First-principles data

Calculations on hexagonal RuRhAl5Si (P-6m2) with r²SCAN yield a G-modulus of 54 GPa and a modulus of elasticity of 146 GPa.
Calculations on rhombohedral ScTaC2 (R-3m) with r²SCAN yield a G-modulus of 189 GPa and a modulus of elasticity of 450 GPa.
With r²SCAN, we obtain for tetragonal FeZn (P4/mmm) a G-modulus of 55 GPa and a modulus of elasticity of 147 GPa.
Calculations on trigonal CrNiSb2 (P-3m1) with r²SCAN yield a G-modulus of 49 GPa and a modulus of elasticity of 125 GPa.
Calculations on hexagonal CaZrO2 (P6_3/mmc) with r²SCAN yield a G-modulus of 119 GPa and a modulus of elasticity of 291 GPa.
With r2SCAN+rVV10, we obtain for Ba10O9 (P4/mmm) a G-modulus of 33 GPa and a modulus of elasticity of 86 GPa.
With r²SCAN, we obtain for hexagonal Be4B6O12S (P6_3mc) a G-modulus of 121 GPa and a modulus of elasticity of 298 GPa.
With r²SCAN, we obtain for Ba6Mg12Bi11Sb (P31m) a G-modulus of 24 GPa and a modulus of elasticity of 60 GPa.
With r2SCAN+rVV10, we obtain for rhombohedral ScSiSe3 (R-3) a G-modulus of 20 GPa and a modulus of elasticity of 51 GPa.
Calculations on Sm2Zr2O7 (Fd-3m) with r²SCAN yield a G-modulus of 96 GPa and a modulus of elasticity of 245 GPa. In experiments on it, the shear modulus is 91 GPa (ultrasonic pulse-echo) and the Young's modulus is 231 GPa (powder).
Calculations on orthorhombic Sm11Ni4In9 (Cmmm) with r2SCAN+rVV10 yield a G-modulus of 36 GPa and a modulus of elasticity of 92 GPa.
Calculations on orthorhombic Cu2BeSiSe4 (Pmn2_1) with r²SCAN yield a G-modulus of 37 GPa and a modulus of elasticity of 95 GPa.
Calculations on tetragonal Cd8SbAsP2I4 (P-4) with r2SCAN+rVV10 yield a G-modulus of 10 GPa and a modulus of elasticity of 27 GPa.
With r2SCAN+rVV10, we obtain for cubic IrPSe (P2_13) a G-modulus of 127 GPa and a modulus of elasticity of 312 GPa.
With r²SCAN, we obtain for Sr18NiTi6Ge2O36 (Fmmm) a G-modulus of 81 GPa and a modulus of elasticity of 203 GPa.
With r²SCAN, we obtain for Cu2GaAlSe4 (Pc) a G-modulus of 31 GPa and a modulus of elasticity of 82 GPa.